hybrid DFT (HSE06) run on LaZn2GaAl [Imm2] finished: DOS within ~0.2 eV of E_F = 0.231 states/eV per atom
DFT (r2SCAN) run on CuRh5Al9 [R3], pressure: 3 GPa finished: volumetric strain = -1.893 %
DFT (PBEsol) run on PdZn4 [Immm] finished: frequency of the lowest Γ-point optical mode (negative values denote imaginary frequencies) = 70.78 cm⁻¹
PET-OMat-S (machine-learned potential) run on TaPtSi [Cmcm] finished: Debye temperature derived from elastic moduli = 318.0 K [experiment: TaPtSi (Pnma): Debye temperature 318 K (polycrystal, calorimetric, low-temperature specific heat)]